DFT results

Formula, Space group, System, Functional, Remark, Result, expt.
trigonal Al4PBi2Sb, P3m1, "neutral vacant antimony site (Va_Sb), 32-atom supercell, referenced to the pure elements", SCAN, -, energy of formation 3.10 eV, -
trigonal SiGe, P-3m1, "arsenic substituting for germanium (As_Ge) (site 2 of 3), substitution level 1/24", HSEsol, doubtful, net spin magnetic moment per cell 0.000 μ_B; maximum atom-resolved spin moment 0.000 μ_B, -
monoclinic CsSbO2(001), C2/c, film 7.1 angstroms in thickness, DFT (PBEsol), -, ⟨dNN⟩ 2.211 angstrom; film thickness measured between the outermost atomic centers 5.401 angstrom; shortest interatomic contact 1.897 angstrom, -
triclinic GaAl3Li4O8, P1, -, r2SCAN meta-GGA, -, V/N 10.2 A^3/atom, -
orthorhombic TiZnO2Cl2, Pmm2, "free-standing 2D crystal, 3L", PBE+D3(BJ), doubtful, CBM depth below vacuum 5.28 eV, -
Cd2V2O7, C2/m, -, r2SCAN meta-GGA, -, bulk modulus B 95 GPa, -
triclinic Pd4TeSe3S4, P1, -, DFT (PBEsol), -, Te–neighbour distance averaged over the 3 closest atoms 2.517 angstrom, -
SiO2, P6422, -, MACE-MPA-0 (machine-learned potential), -, V/N 14.0 A^3/atom, volume = 13.23 Å³/atom (diffraction)